{"formula": "fcc Ti", "xc": "GGA-PBEsol", "DOS within ~0.2 eV of EF [states/eV per atom]": 1.635, "⟨vF⟩ [10⁵ m/s]": 3.605, "polycrystalline shear modulus in the Voigt-Reuss-Hill approximation [GPa]": 36.89, "Hill-averaged Young's modulus [GPa]": 100.0, "elastic modulus C11 [GPa]": 138.6, "elastic modulus C12 [GPa]": 103.7, "measured": "Ti (P63/mmc): shear modulus = 44 GPa, Young's modulus = 106 GPa (99.8-99.9% pure)"}
{"formula": "dhcp La", "xc": "r²SCAN", "DOS within ~0.2 eV of EF [states/eV per atom]": 1.529, "⟨vF⟩ [10⁵ m/s]": 3.086, "polycrystalline shear modulus in the Voigt-Reuss-Hill approximation [GPa]": 13.79, "Hill-averaged Young's modulus [GPa]": 34.50, "elastic modulus C11 [GPa]": 42.72, "elastic modulus C12 [GPa]": 16.96, "measured": "shear modulus = 15 GPa (298 K), Young's modulus = 36.6 GPa (dhcp, 300 K)"}
{"formula": "AgSn2", "sg": "Fm-3m", "case": "on the lattice of PtSn2", "xc": "r²SCAN", "remark": "doubtful", "DOS within ~0.2 eV of EF [states/eV per atom]": 0.435, "⟨vF⟩ [10⁵ m/s]": 11.69}
{"formula": "NaAlSi", "sg": "P4/nmm", "case": "at 2 GPa", "xc": "r2SCAN+rVV10", "DOS within ~0.2 eV of EF [states/eV per atom]": 0.097}
{"formula": "hexagonal LuAuGe", "sg": "P63mc, hexagonal", "case": "cell parameters taken from LaAuGe", "xc": "GGA-PBEsol", "DOS within ~0.2 eV of EF [states/eV per atom]": 0.296, "orientationally averaged unscreened plasma frequency [eV]": 2.280, "in-plane Drude plasma frequency [eV]": 2.311, "intraband plasma energy for polarisation parallel to the c axis [eV]": 2.216, "directionally averaged resistivity–mean free path product [10⁻¹⁶ Ω m²]": 37.10, "in-plane ρλ product [10⁻¹⁶ Ω m²]": 39.17}
{"formula": "rhombohedral MoTiN2", "sg": "R3m, rhombohedral", "xc": "LDA", "DOS within ~0.2 eV of EF [states/eV per atom]": 0.494, "⟨vF⟩ [10⁵ m/s]": 2.236}
{"formula": "AlB2-type VB2", "xc": "GGA-PBEsol", "DOS within ~0.2 eV of EF [states/eV per atom]": 0.391, "⟨vF⟩ [10⁵ m/s]": 5.034, "orientationally averaged unscreened plasma frequency [eV]": 6.168, "in-plane Drude plasma frequency [eV]": 5.876, "intraband plasma energy for polarisation parallel to the c axis [eV]": 6.715, "directionally averaged resistivity–mean free path product [10⁻¹⁶ Ω m²]": 7.078}
{"formula": "hexagonal CaPd5", "sg": "P6/mmm, hexagonal", "xc": "LDA", "DOS within ~0.2 eV of EF [states/eV per atom]": 0.823}
{"formula": "TiNbC2", "sg": "P4/mmm", "xc": "GGA-PBEsol", "DOS within ~0.2 eV of EF [states/eV per atom]": 0.316, "⟨vF⟩ [10⁵ m/s]": 6.442, "orientationally averaged unscreened plasma frequency [eV]": 5.936, "in-plane Drude plasma frequency [eV]": 5.881, "intraband plasma energy for polarisation parallel to the c axis [eV]": 6.043, "directionally averaged resistivity–mean free path product [10⁻¹⁶ Ω m²]": 9.510}
{"formula": "B2 ZnAu", "sg": "Pm-3m", "xc": "GGA-PBEsol", "DOS within ~0.2 eV of EF [states/eV per atom]": 0.221, "orientationally averaged unscreened plasma frequency [eV]": 9.497, "directionally averaged resistivity–mean free path product [10⁻¹⁶ Ω m²]": 8.128}
{"formula": "cubic TaAg3", "sg": "Pm-3m, cubic", "xc": "r²SCAN", "DOS within ~0.2 eV of EF [states/eV per atom]": 1.702, "⟨vF⟩ [10⁵ m/s]": 2.328}
{"formula": "AlB2-type TiB2", "sg": "P6/mmm", "case": "-1.2% uniaxial strain along [1-100]", "xc": "r²SCAN", "DOS within ~0.2 eV of EF [states/eV per atom]": 0.124, "orientationally averaged unscreened plasma frequency [eV]": 3.759, "directionally averaged resistivity–mean free path product [10⁻¹⁶ Ω m²]": 22.94, "energy difference ΔE with respect to the unstrained lattice [meV per atom]": 2.573, "σ (uniaxial, tension positive) [GPa]": -8.108}
{"formula": "tetragonal TaRuAgAl", "sg": "I-4m2, tetragonal", "xc": "GGA-PBEsol", "DOS within ~0.2 eV of EF [states/eV per atom]": 0.928, "⟨vF⟩ [10⁵ m/s]": 3.235}
{"formula": "Nb", "sg": "Im-3m", "xc": "LAK", "DOS within ~0.2 eV of EF [states/eV per atom]": 1.526, "⟨vF⟩ [10⁵ m/s]": 5.432}
{"formula": "YRh2Ge2", "sg": "I4/mmm", "xc": "WC", "DOS within ~0.2 eV of EF [states/eV per atom]": 0.495}
{"formula": "rhombohedral HfNbB2", "sg": "R-3m, rhombohedral", "xc": "GGA-PBEsol", "DOS within ~0.2 eV of EF [states/eV per atom]": 0.371, "⟨vF⟩ [10⁵ m/s]": 6.461, "polycrystalline shear modulus in the Voigt-Reuss-Hill approximation [GPa]": 125.6, "Hill-averaged Young's modulus [GPa]": 314.7, "elastic modulus C11 [GPa]": 366.1, "elastic modulus C12 [GPa]": 118.1}
{"formula": "hexagonal close-packed Lu", "xc": "r²SCAN", "DOS within ~0.2 eV of EF [states/eV per atom]": 1.652, "⟨vF⟩ [10⁵ m/s]": 3.014, "orientationally averaged unscreened plasma frequency [eV]": 4.101, "in-plane Drude plasma frequency [eV]": 3.427, "intraband plasma energy for polarisation parallel to the c axis [eV]": 5.193, "directionally averaged resistivity–mean free path product [10⁻¹⁶ Ω m²]": 10.14}
{"formula": "hexagonal Ti2CN", "sg": "P-6m2, hexagonal", "xc": "GGA-PBEsol", "DOS within ~0.2 eV of EF [states/eV per atom]": 0.353, "⟨vF⟩ [10⁵ m/s]": 4.504, "orientationally averaged unscreened plasma frequency [eV]": 4.287, "in-plane Drude plasma frequency [eV]": 3.201, "intraband plasma energy for polarisation parallel to the c axis [eV]": 5.885, "directionally averaged resistivity–mean free path product [10⁻¹⁶ Ω m²]": 13.21}
{"formula": "GeO2", "sg": "Fm-3m", "xc": "revPBE+D3(BJ)", "remark": "doubtful", "DOS within ~0.2 eV of EF [states/eV per atom]": 0.030}
{"formula": "δ′-NbN", "xc": "r²SCAN", "DOS within ~0.2 eV of EF [states/eV per atom]": 0.174, "⟨vF⟩ [10⁵ m/s]": 4.572, "orientationally averaged unscreened plasma frequency [eV]": 3.089, "in-plane Drude plasma frequency [eV]": 2.893, "intraband plasma energy for polarisation parallel to the c axis [eV]": 3.447, "directionally averaged resistivity–mean free path product [10⁻¹⁶ Ω m²]": 25.21, "measured": "NbN (Fm-3m): plasma energy = 9.15 eV (film, Drude-Lorentz fit to a published dielectric function), plasma energy = 10.6 eV (film, ellipsometry)"}
{"formula": "B2 MgY", "sg": "Pm-3m, cubic", "xc": "r²SCAN", "DOS within ~0.2 eV of EF [states/eV per atom]": 1.149, "⟨vF⟩ [10⁵ m/s]": 3.532, "orientationally averaged unscreened plasma frequency [eV]": 4.171, "directionally averaged resistivity–mean free path product [10⁻¹⁶ Ω m²]": 11.72}
{"formula": "trigonal Pd2CuSb", "sg": "P3m1, trigonal", "xc": "GGA-PBEsol", "DOS within ~0.2 eV of EF [states/eV per atom]": 0.455, "⟨vF⟩ [10⁵ m/s]": 5.219, "orientationally averaged unscreened plasma frequency [eV]": 5.217, "in-plane Drude plasma frequency [eV]": 5.638, "intraband plasma energy for polarisation parallel to the c axis [eV]": 4.250, "directionally averaged resistivity–mean free path product [10⁻¹⁶ Ω m²]": 12.05}
{"formula": "hexagonal Be", "sg": "P63/mmc, hexagonal", "xc": "GGA-PBE", "DOS within ~0.2 eV of EF [states/eV per atom]": 0.058}
{"formula": "rock-salt SiC", "sg": "Fm-3m", "xc": "TPSS", "DOS within ~0.2 eV of EF [states/eV per atom]": 0.116}